DFT results

rock-salt TaC (space group Fm-3m)
functional: DFT-PBEsol
enthalpy of formation: -0.69 eV/atom
lab value: formation enthalpy -144.7 kJ/mol (298 K)

cubic KBa3 (space group Fm-3m, no. 225)
functional: optB88-vdW
density of states N(E) averaged over approximately EF ± 0.4 eV: 1.418 states/eV per atom
ΔE_mix vs. Im-3m K and Im-3m Ba: 78.40 meV atom⁻¹

hexagonal sodium phosphide
functional: GW (G0W0@PBE)
calculated min. direct gap: 1.012 eV

tetragonal NiAgRh2 (space group I4/mmm, no. 139)
functional: DFT-PBEsol
wavenumber of the lowest-lying optical phonon at the Brillouin zone centre (negative if imaginary): 152.9 cm^-1

orthorhombic Sn3SiO8 (space group Immm, no. 71)
functional: PET-OMAD-S (machine-learned potential)
shear sound speed (polycrystalline): 3.779 km s⁻¹
Debye temperature (elastic): 564.2 K

Heusler TiNi2Al
functional: DFT-PBEsol
density of states N(E) averaged over approximately EF ± 0.2 eV: 0.855 states/eV per atom
avg. Fermi velocity vF: 3.083 10⁵ m/s

zinc-blende indium(III) phosphide (space group F-43m, no. 216), -1% biaxial strain in the (111) plane
functional: PET-OMat-S (machine-learned potential)
average lattice thermal conductivity at room temperature: 64.81 W/mK
lattice thermal conductivity perpendicular to the c axis at room temperature: 63.73 W/mK
κL along the c axis at room temperature: 66.96 W/mK
average κL at room temperature (isotopically pure): 65.45 W/mK
lab value: unstrained InP (F-43m): thermal conductivity 68 W/(m K) (300 K, handbook value); unstrained InP (cubic, F-43m): thermal conductivity 70 W/(m K); unstrained InP (zincblende, F-43m): thermal conductivity 0.7 W/(cm K) (300 K)

tetragonal GaBP2 (space group P-4m2, no. 115), -1% biaxial strain in the (001) plane
functional: DFT-PBEsol
C44: 99.85 GPa
E_strain: 2.489 meV atom⁻¹
mean biaxial stress (tension positive): -2.395 GPa
Poisson's ratio (Hill): 0.227
isotropic aggregate VP: 7.779 km s⁻¹
shear sound speed (polycrystalline): 4.626 km s⁻¹